Computed values

Q: What does HSE06@PBE give for Y₃Si₆N₁₁ [P4bm]?
A: The theoretical energy band gap is 4.45 eV.

Experimentally, MgGeN2 (Pna21) has a band gap of 4.28 eV (film, optical transmittance).
Task: estimate the HSEsol result for MgGeN₂ [R3̄m].
Answer: theoretical energy band gap 3.39 eV

Task: estimate the DFT-PBE result for MoNbS₂Se₂ [P3m1].
Answer: theoretical energy band gap 0.00 eV

Q: What does PBE0@PBE give for Rb₄PtPdC₄ [P3̄m1] ((0001) biaxial strain, ε∥ = +3%, ε⊥ = 0)?
A: The theoretical energy band gap is 2.91 eV.

Task: estimate the GLLB-SC result for ordered Sc₂Se₁.₅Te₁.₅ [C2].
Answer: theoretical energy band gap 1.54 eV

Q: What does SCAN give for InScO3 [R32]?
A: The theoretical energy band gap is 3.25 eV.

Q: What does HSE06@PBE give for SnZrGe₂O₈ [Pmm2]?
A: The theoretical energy band gap is 2.27 eV.

Task: estimate the HSE06@PBE result for BaSr₂Hf₃O₉ [P3̄m1].
Answer: theoretical energy band gap 5.50 eV

Q: What does DFT-PBEsol give for NaAgAl₂S₄ [C2/m] (at p = 1 GPa)?
A: The theoretical energy band gap is 1.90 eV.

Q: What does HSE06@PBE give for GaAl2P3 [Cmc21] (Cmc21 order with 44% unlike pairs)?
A: The theoretical energy band gap is 2.47 eV.

Q: What does DFT-PBEsol give for SrNbAsS₆ [P312]?
A: The theoretical energy band gap is 0.00 eV.

Q: What does DFT-PBEsol give for HfTa3 [Cmmm] (-1.5% uniaxial strain along [001])?
A: The theoretical energy band gap is 0.00 eV.